First-principles data

Within SevenNet-l3i5 (machine-learned potential), NaAuSe (Cmme) is found to have an atomic volume of 33 Å³ per atom.
Within DFT-r2SCAN, Ge₂Sn₃SiN₈ (Pm) (biaxial ε∥ = -0.75%, (100) plane) is found to have an atomic volume of 14 Å³ per atom.
Ni3SeO6 (R3) (-0.5% biaxial strain in the (10-10) plane) was studied in DFT-PBEsol (remark: not the ground state), where its atomic volume equals 10 Å³ per atom.
Within DFT-PBE, LaKO₂ (P6₃/mmc) (external pressure of 1.5 GPa) is found to have an atomic volume of 22 Å³ per atom. In experiments on LaKO2 (R-3m) at ambient pressure, the volume is 18.49 Å³/atom (diffraction).
Within DFT-PBEsol, Sc2CaHfO6 (R-3) (at 3 GPa) is found to have an atomic volume of 13 Å³ per atom.
MgHgH3F (Amm2) (at 4 GPa) was studied in PW91, where its atomic volume equals 11 Å³ per atom.
KGeBiBr2 (P-6m2) (at 1.5 GPa) was studied in PET-MAD-S 1.6 (machine-learned potential), where its atomic volume equals 35 Å³ per atom.
Ga₄TeSeS₂ (P3m1) (biaxial ε∥ = -1.6%, (0001) plane) was studied in DFT (LDA), where its atomic volume equals 23 Å³ per atom.
Within EAM (force field), W₃Cu₂Al₄ (C222) is found to have an atomic volume of 16 Å³ per atom.
Within PBE+D3(BJ), TiVS₂Se₂ (P2/m) is found to have an atomic volume of 18 Å³ per atom.
Ba₂SbTaO₆ (P4/mmm) was studied in DFT-PBE, where its atomic volume equals 15 Å³ per atom.
AuAlGa (F4̄3m) was studied in MACE-MPA-0 (machine-learned potential), where its atomic volume equals 19 Å³ per atom.
quartz (silica) (P3₂21) was studied in DFT-PBE, where its atomic volume equals 13 Å³ per atom. When it is measured, the volume is 12.58 Å³/atom (298 K, diffraction).
Within DFT-PBE, AgTl (P4/mmm) is found to have an atomic volume of 24 Å³ per atom.
Within PET-OMAD-S (machine-learned potential), MgCdZnO₃ (P3m1) is found to have an atomic volume of 13 Å³ per atom.
Within rigid-ion Morse (force field), Sr3MgO4 (P4/mmm) is found to have an atomic volume of 15 Å³ per atom.
BST50 (P4/mmm) (external pressure of 3 GPa) was studied in rev-vdW-DF2, where its atomic volume equals 12 Å³ per atom.
Ti₅C₂N₃ (I4/mmm) (under uniaxial strain of -3% in the [001] direction) was studied in GFN1-xTB (tight binding), where its atomic volume equals 9 Å³ per atom.
Within MACE-MPA-0 (machine-learned potential), WSnS4 (Imma) (-1% biaxial strain in the (001) plane) is found to have an atomic volume of 22 Å³ per atom.
Within PET-OMAD-S (machine-learned potential), Mg2CdZn2O5 (R3m) (-1.5% uniaxial strain along [0001]) is found to have an atomic volume of 13 Å³ per atom.
Within DFT-PBE, TmPrFe₄Co₁₃ (R3m) is found to have an atomic volume of 13 Å³ per atom.
K₆NbPSe₈ (R3) was studied in PET-MAD-S 1.6 (machine-learned potential), where its atomic volume equals 32 Å³ per atom.
KLiTa₂O₆ (R3) (under uniaxial strain of +1% in the [0001] direction) was studied in SevenNet-l3i5 (machine-learned potential), where its atomic volume equals 13 Å³ per atom.
Zr₃VC₂N₂ (R3m) was studied in DFT-PBEsol, where its atomic volume equals 11 Å³ per atom.